Crystal, Symmetry, System, observed, Method, Cell volume per atom [A^3/atom]
Zn₃Se₂Te, Imm2, -, -, Stillinger-Weber (force field), 25
LaY₂N₃ (lanthanum yttrium nitride), P3̄m1, -, -, PBEsol, 16
ScInO3, R3c, -2.4% biaxial strain in the (0001) plane, -, PET-MAD-S 1.6 (machine-learned potential), 12
cubic SrSnO₃, -, -, SrSnO3 (Pnma): volume 13.07 Å³/atom (diffraction), PBE, 14
Ga₂AlAs₂Sb, I4̄m2, -0.5% biaxial strain in the (001) plane, -, PBE, 26
intermetallic TaRu₂Ag, Fm3̄m, -, -, SevenNet-l3i5 (machine-learned potential), 16
SrNiOTe, Cmcm, -, -, PBEsol, 21
MnZnO₃ (manganese zinc oxide), R32, -3% biaxial strain in the (0001) plane, -, PBEsol, 9